When In2Al5P5Sb2 in R3m (+3% uniaxial deformation along [11-20]) is calculated with DFT (PBEsol), the energy difference ΔE with respect to the unstrained lattice is 6.078 meV atom⁻¹ and the axial stress under uniaxial loading (tensile positive) is 2.624 GPa.
When Ir7Sn in Fm-3m (+0.8% uniaxial deformation along [110]) is calculated with DFT (PBEsol), the electronic DOS in a window of about ±0.2 eV centered on the Fermi energy is 0.808 states/eV per atom, the energy difference ΔE with respect to the unstrained lattice is 1.328 meV atom⁻¹ and the axial stress under uniaxial loading (tensile positive) is 3.650 GPa.
When KYHfTiO6 in F-43m (under an applied pressure of 4 GPa) is calculated with vdW-DF, the directional harmonic mean hole mass ⟨1/mh*⟩⁻¹ is 1.216 m_0.
We ran PET-OMAD-S (machine-learned potential) on Ga2In2P3As in I-4m2 and found that its energy per atom referenced to the Cmm2 atomic arrangement is 11.91 meV atom⁻¹.
We ran DFT (PBEsol) on D019 Fe3Ga (under biaxial strain of -3% in the (0001) plane) and found that its average volume per atom is 11 A^3/atom. Experiment gives unstrained Fe3Ga (Pm-3m) a volume of 12.67 Å³/atom (diffraction).
When Sn3GeTe4 in P2/c (+1.5% uniaxial strain along [001]) is calculated with mBJ, the median ħω of optical transitions is 1.668 eV.
When Fe3Cu2 in P-3m1 is calculated with DFT-LDA, the electronic DOS in a window of about ±0.2 eV centered on the Fermi energy is 0.872 states/eV per atom, the spin polarization around the Fermi energy is -74.05 % and the highest spin moment of any atom is 2.603 Bohr magnetons.
When ordered Zr0.5Ti0.5O2 in P-421m (+1% uniaxial deformation along [001]) is calculated with DFT-LDA, the calculated band gap is 2.2 eV. In experiments on unstrained Zr0.5Ti0.5O2 (alloy, Pbcn), the band gap is 3.65 eV (diffuse reflectance at room temperature).
When Cu2ZnSnSTe3 in Cm is calculated with MACE-MPA-0 (machine-learned potential), the bulk elastic modulus is 46 GPa.
We ran r2SCAN meta-GGA on ordered Ga0.8Al0.2P in R3m (under biaxial strain of +2.4% in the (0001) plane) and found that its directional harmonic mean hole mass ⟨1/mh*⟩⁻¹ is 0.257 m_0.
We ran DFT (PBEsol) on MgTiBr6 in R-3 and found that its theoretical density is 4.361 g/cm^3, its mean nearest-neighbor separation is 2.520 Å, its length of lattice vector a is 6.449 Å, its lattice parameter c is 17.50 Å and its mean distance between the bromine site and the 2 closest atoms is 2.584 Å.
When Na2MgHgF6 in R3 (R3 order with 77% unlike pairs) is calculated with vdW-DF, the average electron effective mass is 0.66 m_0.
When Co2Fe4Ni3 in C2/m is calculated with PET-OMat-S (machine-learned potential), the min. optical phonon freq. at Γ (imag. as negative) is 93.23 cm^-1.
We ran DFT-LDA on Ag2MoBr6 in R-3 (remark: doubtful: it includes the strain energy of another functional's geometry) and found that its formation energy from the elements is -0.7 eV per atom.
When MgPt2Si2 in Cmcm is calculated with DFT (PBEsol), the formation energy from the elements is -0.7 eV per atom.
We ran r²SCAN+D3(BJ) on C4H5N3Se in P-1 and found that its min. optical phonon freq. at Γ (imag. as negative) is 29.50 cm^-1.
We ran r2SCAN meta-GGA on OsRuRh8 in P2/m and found that its average volume per atom is 14 A^3/atom.
We ran r2SCAN meta-GGA on Sc4Pd2AgIn in R-3m (under biaxial strain of +0.5% in the (11-20) plane) and found that its electronic DOS in a window of about ±0.2 eV centered on the Fermi energy is 0.627 states/eV per atom, its energy difference ΔE with respect to the unstrained lattice is 0.350 meV atom⁻¹ and its mean in-plane stress (negative in compression) is 0.678 GPa.
We ran r2SCAN meta-GGA on Ni2AuIn2 in P3m1 and found that its electronic DOS in a window of about ±0.2 eV centered on the Fermi energy is 0.490 states/eV per atom.
When Li2TiBr6 in P-31m is calculated with HSE06+D3, the calculated direct gap Eg,dir is 2.809 eV.
When B11 TiAu (under biaxial strain of -3% in the (110) plane) is calculated with AM05, the electronic DOS in a window of about ±0.2 eV centered on the Fermi energy is 0.507 states/eV per atom, the average vF is 4.069 10⁵ m/s, the energy difference ΔE with respect to the unstrained lattice is 34.83 meV atom⁻¹ and the mean in-plane stress (negative in compression) is -12.12 GPa.
When MnPtS2 in R-3m is calculated with DFT-LDA (remark: doubtful: it includes the strain energy of another functional's geometry), the formation energy from the elements is -0.5 eV per atom.
When HfPtO4 in Cmmm is calculated with HSE06 hybrid DFT (remark: doubtful: it includes the strain energy of another functional's geometry), the formation energy from the elements is -2.1 eV per atom.
We ran HSE06 hybrid DFT on Sb2Te3 in R-3c (-1% uniaxial deformation along [1-100]) and found that its calculated direct gap Eg,dir is 1.115 eV, its energy difference ΔE with respect to the unstrained lattice is -32.43 meV atom⁻¹ and its axial stress under uniaxial loading (tensile positive) is 0.506 GPa.